Computed values

[r2SCAN+D3(BJ)] AlB₇N₈ (Fmm2, orthorhombic): volume = 9 Å³/atom
[LDA] PtS2 (P-3m1): volume = 16 Å³/atom [observed: volume 18.26 Å³/atom (diffraction)]
[GGA-PBE] Mg₆S₃SeTe₂ (P31m, trigonal), (0001)-plane biaxial strain: +0.5%: volume = 27 Å³/atom
[GGA-PBEsol] GaAl2Sb3 (P3m1), at 4 GPa: volume = 27 Å³/atom
[GGA-PBEsol] AlIn₂O₆Sc (R3, rhombohedral), (0001)-plane biaxial strain: -2.4%: volume = 11 Å³/atom
[GGA-PBE] CuIn2GeO6 (P-6m2) (remark: doubtful): volume = 12 Å³/atom
[PBE+D3(BJ)] wurtzite CdS (P63mc), -1% uniaxial strain along [11-20]: volume = 25 Å³/atom [observed: unstrained CdS (P63mc): volume 25.12 Å³/atom (diffraction)]
[LDA] GeH (P42/mmc): volume = 11 Å³/atom
[LDA] Cd4S3Te (R-3m): volume = 21 Å³/atom
[PET-OMAD-S (machine-learned potential)] In4Ga3AlN8 (Pm), +1% biaxial strain in the (001) plane: volume = 13 Å³/atom
[PET-OMat-S (machine-learned potential)] BrI₂KSn (Amm2, orthorhombic): volume = 48 Å³/atom
[vdW-DF] O₅TiW (Cc, monoclinic): volume = 12 Å³/atom
[LDA] Cd6S3Se2Te (P31m), -1.5% uniaxial strain along [1-100]: volume = 27 Å³/atom
[PET-OMAD-S (machine-learned potential)] BaPbTi2O6 (P4/mmm), at 10 GPa: volume = 12 Å³/atom
[GGA-PBEsol] CoGe₄Ni₂Pd (Pm, monoclinic): volume = 14 Å³/atom
[PET-OMat-S (machine-learned potential)] AsGaInP (Cm, monoclinic), (001)-plane biaxial strain: -1.5%: volume = 25 Å³/atom